Simulation summary

SnSi5 [Imm2], on the lattice of GeSi5 / GFN1-xTB (tight binding) / compression modulus 103 GPa
TiGe2O6 [C2] / MACE-MPA-0 (machine-learned potential) / compression modulus 24 GPa
rock-salt zirconium(IV) carbide / r²SCAN+rVV10 / compression modulus 234 GPa [measured: bulk modulus = 214.2 GPa (NaCl type (B1), 298 K, sample density 6.118 g/cm3)]
B1 sodium hydride / DFT (PBE) / compression modulus 23 GPa [measured: bulk modulus = 19.4 GPa (powder, high-pressure X-ray diffraction)]
PbCaF4 [R-3m] / DFT (PBE) / compression modulus 71 GPa
MgAg7 [P-6m2] / PET-OMat-S (machine-learned potential) / compression modulus 84 GPa
CdO [Fm-3m], on the lattice of CaO / DFT (PBE) / compression modulus 107 GPa [measured: unstrained CdO (monteponite, Fm-3m): bulk modulus = 148 GPa (isothermal)]
Ga3PSb2 [Imm2] / PET-OMat-S (machine-learned potential) / compression modulus 51 GPa